DFT results

1. Zr3Re3Si2B [No. 189]: r²SCAN cell volume per atom 15.2 Å³/atom
2. RuNb2O5 [No. 2]: r²SCAN cell volume per atom 13.9 Å³/atom
3. LiAgGeO2 [P21/c]: r²SCAN cell volume per atom 13.5 Å³/atom
4. LiMg2Fe3O4(BO3)2 [Pbam]: r2SCAN+U maximum local magnetic moment 3.98 Bohr magnetons, magnetization 0.00 T, energy of the lowest non-ferromagnetic order relative to the ferromagnetic state -124 meV per magnetic atom
5. Mn2MoO6 [C2/m]: r2SCAN+U ρ 4.66 g cm⁻³, signed distance to the hull of all other phases (positive above) 231 meV/atom
6. Ba4Mn3O10 [Cmce]: r²SCAN maximum local magnetic moment 2.43 Bohr magnetons, magnetization 0.00 T, energy of the lowest non-ferromagnetic order relative to the ferromagnetic state -38 meV per magnetic atom; vs expt.: ordered moment 2.23 μB (orthorhombic, zigzag chains of face-sharing trimers, powder, for Mn, neutron diffraction)
7. Ge2S4F [No. 3]: r2SCAN+rVV10 cell volume per atom 22.3 Å³/atom
8. Ti2AuZnSb3 [No. 11]: r2SCAN+rVV10 net spin moment 0.00 μB per atom
9. Mn5Fe2S8 [P2]: r²SCAN ρ 3.34 g cm⁻³, signed distance to the hull of all other phases (positive above) 29 meV/atom, E_coh 4.18 eV/atom
10. Hf2Mn4Zn3C3 [No. 63]: r²SCAN cell volume per atom 12.5 Å³/atom
11. LiNbFeAl [No. 216]: r²SCAN maximum local magnetic moment 1.63 Bohr magnetons, magnetization 0.21 T, unsigned degree of spin polarisation at E_F 100 %, energy of the lowest non-ferromagnetic order relative to the ferromagnetic state 14 meV per magnetic atom
12. PmUSn3 [No. 59]: r²SCAN (remark: 4f levels left out) calculated bandgap 0.00 eV